Computed values

r2SCAN+U gives VPtO2 (Pm) (remark: the magnetic order is undecided) a max. atomic moment of 1.17 μB, a saturation magnetisation μ_0M_s of 0.23 T, a spin polarization ratio at the Fermi energy (absolute value) of 32 % and an energetic preference for ferromagnetism over the lowest-lying alternative ordering of 0.0 meV per magnetic atom.
r2SCAN+U+rVV10 gives VAsO4F (P212121) a max. atomic moment of 0.73 μB, a saturation magnetisation μ_0M_s of 0.12 T and an energetic preference for ferromagnetism over the lowest-lying alternative ordering of 1 meV per magnetic atom.
r2SCAN+U+rVV10 predicts that InCoTeO5 (P1) has a max. atomic moment of 2.59 μB, a saturation magnetisation μ_0M_s of 0.00 T and an energetic preference for ferromagnetism over the lowest-lying alternative ordering of -12 meV per magnetic atom.
r2SCAN gives Ti5NiMg3N9 (C2/m) (remark: the magnetic order is undecided) a max. atomic moment of 1.16 μB, a saturation magnetisation μ_0M_s of 0.10 T and a spin polarization ratio at the Fermi energy (absolute value) of 36 %.
r2SCAN gives LaBaO2 (P21/m) a max. atomic moment of 0.10 μB, a saturation magnetisation μ_0M_s of 0.00 T and a spin polarization ratio at the Fermi energy (absolute value) of 0.00 %.
r2SCAN predicts that K2CuMn2(SH)S3 (Pmc21) has a max. atomic moment of 3.96 μB, a saturation magnetisation μ_0M_s of 0.00 T and an energetic preference for ferromagnetism over the lowest-lying alternative ordering of -250 meV per magnetic atom.
r2SCAN+rVV10 predicts that WBi2O7 (C2) has a max. atomic moment of 0.56 μB and a saturation magnetisation μ_0M_s of 0.00 T.
r2SCAN gives VCa4O5 (R-3m) a max. atomic moment of 2.13 μB, a saturation magnetisation μ_0M_s of 0.00 T and an energetic preference for ferromagnetism over the lowest-lying alternative ordering of -246 meV per magnetic atom.
r2SCAN gives Cu3GdO3 (R-3c) a max. atomic moment of 6.87 μB, a saturation magnetisation μ_0M_s of 0.00 T and an energetic preference for ferromagnetism over the lowest-lying alternative ordering of -1 meV per magnetic atom.
r2SCAN predicts that AlIn2MnO6 (P-6m2) (remark: the magnetic order is undecided) has a max. atomic moment of 3.08 μB and a saturation magnetisation μ_0M_s of 0.00 T.
r2SCAN predicts that Pd7Fe (I4/mmm) has a max. atomic moment of 3.58 μB, a saturation magnetisation μ_0M_s of 0.57 T, a spin polarization ratio at the Fermi energy (absolute value) of 59 % and an energetic preference for ferromagnetism over the lowest-lying alternative ordering of 47 meV per magnetic atom.
HSE06 predicts that Ga5Fe3O12 (P-3m1) has a max. atomic moment of 4.11 μB, a saturation magnetisation μ_0M_s of 0.00 T and an energetic preference for ferromagnetism over the lowest-lying alternative ordering of -188 meV per magnetic atom.
r2SCAN predicts that Au2RuO5 (C2/m) has a max. atomic moment of 0.61 μB, a saturation magnetisation μ_0M_s of 0.00 T and an energetic preference for ferromagnetism over the lowest-lying alternative ordering of -58 meV per magnetic atom.
r2SCAN gives C38-type AlMnGe a max. atomic moment of 2.57 μB, a saturation magnetisation μ_0M_s of 0.63 T, a spin polarization ratio at the Fermi energy (absolute value) of 45 % and an energetic preference for ferromagnetism over the lowest-lying alternative ordering of 24.4 meV per magnetic atom. When it is measured, the ordered moment is 1.4 μB (powder, for Mn, neutron diffraction) and the saturation magnetisation is 0.36 T.
r2SCAN predicts that RuHfZnO6 (P-31c) has a max. atomic moment of 1.13 μB, a saturation magnetisation μ_0M_s of 0.23 T, a spin polarization ratio at the Fermi energy (absolute value) of 100 % and an energetic preference for ferromagnetism over the lowest-lying alternative ordering of 11 meV per magnetic atom.
r2SCAN+U gives K2Mn7Fe4O22H2 (P-1) (remark: the magnetic order is undecided) a max. atomic moment of 3.96 μB, a saturation magnetisation μ_0M_s of 0.03 T and an energetic preference for ferromagnetism over the lowest-lying alternative ordering of -33 meV per magnetic atom.
r2SCAN predicts that SrFe4Si2P2 (C2/m) (remark: the magnetic order is undecided) has a max. atomic moment of 2.81 μB, a saturation magnetisation μ_0M_s of 0.00 T, a spin polarization ratio at the Fermi energy (absolute value) of 0.00 % and an energetic preference for ferromagnetism over the lowest-lying alternative ordering of -1 meV per magnetic atom.
r2SCAN+U predicts that NiHf2O6 (P-1) has a max. atomic moment of 1.12 μB, a saturation magnetisation μ_0M_s of 0.00 T and an energetic preference for ferromagnetism over the lowest-lying alternative ordering of -28 meV per magnetic atom.
PBEsol gives Al4ZnFeMn9B10 (Amm2) a max. atomic moment of 1.12 μB, a saturation magnetisation μ_0M_s of 0.00 T, a spin polarization ratio at the Fermi energy (absolute value) of 0.00 % and an energetic preference for ferromagnetism over the lowest-lying alternative ordering of -15 meV per magnetic atom.
r2SCAN gives InTiSrSi2 (Cmcm) (remark: the magnetic order is undecided) a max. atomic moment of 0.27 μB, a saturation magnetisation μ_0M_s of 0.00 T, a spin polarization ratio at the Fermi energy (absolute value) of 0.00 % and an energetic preference for ferromagnetism over the lowest-lying alternative ordering of -2 meV per magnetic atom.
r2SCAN+U predicts that MoMn2O6 (P-1) (remark: the magnetic order is undecided) has a max. atomic moment of 4.09 μB, a saturation magnetisation μ_0M_s of 0.30 T and an energetic preference for ferromagnetism over the lowest-lying alternative ordering of -12 meV per magnetic atom.
r2SCAN+U+rVV10 gives Sn2NiO5 (Cmcm) a max. atomic moment of 1.68 μB, a saturation magnetisation μ_0M_s of 0.00 T and an energetic preference for ferromagnetism over the lowest-lying alternative ordering of -6 meV per magnetic atom.
r2SCAN gives WCo3N5 (P63mc) (remark: the magnetic order is undecided) a max. atomic moment of 0.97 μB, a saturation magnetisation μ_0M_s of 0.15 T, a spin polarization ratio at the Fermi energy (absolute value) of 58 % and an energetic preference for ferromagnetism over the lowest-lying alternative ordering of 1 meV per magnetic atom.
r2SCAN gives Sn2LiK4N3 (P1) (remark: the magnetic order is undecided) a max. atomic moment of 0.27 μB, a saturation magnetisation μ_0M_s of 0.04 T, a spin polarization ratio at the Fermi energy (absolute value) of 52 % and an energetic preference for ferromagnetism over the lowest-lying alternative ordering of -36 meV per magnetic atom.
r2SCAN+rVV10 gives CrAlCoBSe6 (P-1) a max. atomic moment of 2.84 μB, a saturation magnetisation μ_0M_s of 0.00 T and an energetic preference for ferromagnetism over the lowest-lying alternative ordering of -9 meV per magnetic atom.
r2SCAN+rVV10 predicts that Mn4AgAsTe3 (Pmm2) has a max. atomic moment of 4.16 μB, a saturation magnetisation μ_0M_s of 0.00 T and an energetic preference for ferromagnetism over the lowest-lying alternative ordering of -328 meV per magnetic atom.
r2SCAN+rVV10 gives CoY2Se2F4 (Cm) a max. atomic moment of 2.27 μB, a saturation magnetisation μ_0M_s of 0.00 T, a spin polarization ratio at the Fermi energy (absolute value) of 0.00 % and an energetic preference for ferromagnetism over the lowest-lying alternative ordering of -142 meV per magnetic atom.
r2SCAN+U predicts that NbTiF6 (P-1) has a max. atomic moment of 0.94 μB, a saturation magnetisation μ_0M_s of 0.27 T and an energetic preference for ferromagnetism over the lowest-lying alternative ordering of 10 meV per magnetic atom.
r2SCAN+rVV10 gives RuMn3TiP4 (C2/m) a max. atomic moment of 3.23 μB, a saturation magnetisation μ_0M_s of 0.00 T, a spin polarization ratio at the Fermi energy (absolute value) of 0.00 % and an energetic preference for ferromagnetism over the lowest-lying alternative ordering of -56.7 meV per magnetic atom.
PBEsol gives Cr4ScLuSi4 (P4/mmm) a max. atomic moment of 1.45 μB, a saturation magnetisation μ_0M_s of 0.00 T, a spin polarization ratio at the Fermi energy (absolute value) of 0.00 % and an energetic preference for ferromagnetism over the lowest-lying alternative ordering of -64 meV per magnetic atom.
r2SCAN gives Sc3B4 (Immm) a max. atomic moment of 0.20 μB, a saturation magnetisation μ_0M_s of 0.12 T, a spin polarization ratio at the Fermi energy (absolute value) of 42 % and an energetic preference for ferromagnetism over the lowest-lying alternative ordering of 12.9 meV per magnetic atom.
r2SCAN predicts that Ti2ZrSi (I41/amd) has a max. atomic moment of 0.62 μB, a saturation magnetisation μ_0M_s of 0.00 T, a spin polarization ratio at the Fermi energy (absolute value) of 0.00 % and an energetic preference for ferromagnetism over the lowest-lying alternative ordering of -17 meV per magnetic atom.